Calculated properties

intermetallic TiMn₂ (P6₃/mmc) / MS2 / net spin moment: 0.12 μ_B/atom
A15 Ti₃Ir / optB86b-vdW / net spin moment: 0.00 μ_B/atom
NaFeO2 (Pna21) / optB86b-vdW (remark: in its own antiferromagnetic order) / net spin moment: 0.00 μ_B/atom [experiment: NaFeO2 (R-3m): saturation moment per atom 1.25 μB (in a saturating field, pulsed-field magnetization to 25 T)]
iron germanide (Fe₂Ge₃) (P-4c2) / r2SCAN+rVV10 / net spin moment: 0.00 μ_B/atom
lanthanum copper manganese sulfide (La₄Cu₆MnS₁₀) (P-1) / optB86b-vdW / net spin moment: 0.24 μ_B/atom
spinel MnCr₂S₄ (Fd-3m) / MS2 / net spin moment: 0.14 μ_B/atom [experiment: saturation moment per atom 0.1757 μB (single crystal, 1.8 K, SQUID magnetometry)]
URu2Si2 (I4/mmm) / rVV10 (remark: in its own antiferromagnetic order) / net spin moment: 0.00 μ_B/atom
B2 YIr (Pm-3m) / r2SCAN+D3 (remark: in its own antiferromagnetic order) / net spin moment: 0.00 μ_B/atom
BaTm2CuO5 (Pnma) / PBE+D3 (remark: in its own antiferromagnetic order; 4f moments left out) / net spin moment: 0.00 μ_B/atom
iron oxide (Fe₄O₅) (Cmcm) / GGA-PBEsol (remark: in its own antiferromagnetic order) / net spin moment: 0.00 μ_B/atom
FeAl₂O₄ spinel / BEEF-vdW (remark: in its own antiferromagnetic order) / net spin moment: 0.00 μ_B/atom
uranium silicide (USi₃) (Pm-3m) / PBE0 (remark: in its own antiferromagnetic order) / net spin moment: 0.00 μ_B/atom
Heusler Cu₂NiSn / HSE06+D3 / net spin moment: 0.06 μ_B/atom
sursassite (Mn₂Al₃Si₃O₁₁(OH)₃) / rVV10 (remark: in its own antiferromagnetic order) / net spin moment: 0.00 μ_B/atom
NaCeP₂Se₆ (P2₁/c) / GGA-PBEsol / net spin moment: 0.10 μ_B/atom
C15 Laves phase CeIr₂ / SCAN / net spin moment: 0.15 μ_B/atom
rhombohedral BiFeO₃ (R3c) / r2SCAN+D3 (remark: in its own antiferromagnetic order) / net spin moment: 0.00 μ_B/atom [experiment: BiFeO3 (perovskite): saturation moment per atom 0.01 μB (in a saturating field, 5 K, weak ferromagnetism of canted antiferromagnet, epitaxial film, SQUID magnetometry)]
Fe3Al2Si4 (Cmcm) / r2SCAN+D4 / net spin moment: 0.00 μ_B/atom
sodium manganese fluoride (NaMnF₃) (Pnma) / r2SCAN+U (remark: in its own antiferromagnetic order) / net spin moment: 0.00 μ_B/atom
B2 ZrCo / RPBE / net spin moment: 0.48 μ_B/atom
calcite-type VBO₃ (R-3c) / r²SCAN / net spin moment: 0.40 μ_B/atom [experiment: saturation moment per atom 0.362 μB (single crystal, static magnetisation)]
barium yttrium copper oxide (BaY₂CuO₅) (Pnma) / HSE (remark: in its own antiferromagnetic order) / net spin moment: 0.00 μ_B/atom
D022 VPt₃ / GGA-PBE (remark: in its own antiferromagnetic order) / net spin moment: 0.00 μ_B/atom [experiment: saturation moment per atom 0.025 μB (4.2 K, high-field magnetization to 150 kOe)]
HoIr (Pm-3m) / HSEsol (remark: in its own antiferromagnetic order; 4f moments left out) / net spin moment: 0.00 μ_B/atom
Cr5B3 (I4/mcm) / BLYP / net spin moment: 0.00 μ_B/atom
intermetallic La₃Ni (Pnma) / vdW-DF3-opt2 / net spin moment: 0.00 μ_B/atom
Y5Pb3 (P63/mcm) / PBE0 / net spin moment: 0.00 μ_B/atom
lead manganese oxide (Pb₂MnO₄) (P-42₁c) / GGA-PBE (remark: in its own antiferromagnetic order) / net spin moment: 0.00 μ_B/atom
Cu2CoSnS4 (I-42m) / BLYP (remark: in its own antiferromagnetic order) / net spin moment: 0.00 μ_B/atom
NiSO₄ (Cmcm) / HSEsol (remark: in its own antiferromagnetic order) / net spin moment: 0.00 μ_B/atom
chromium nitride (Cr₂N) (P-31m) / SCAN (remark: in its own antiferromagnetic order) / net spin moment: 0.00 μ_B/atom
europium zinc phosphide (EuZn₂P₂) (P-3m1) / r2SCAN+D3 / net spin moment: 1.40 μ_B/atom [experiment: saturation moment per atom 1.4 μB (trigonal anti-La2O3 (CaAl2Si2) type, single crystal, in a saturating field, magnetisation versus field)]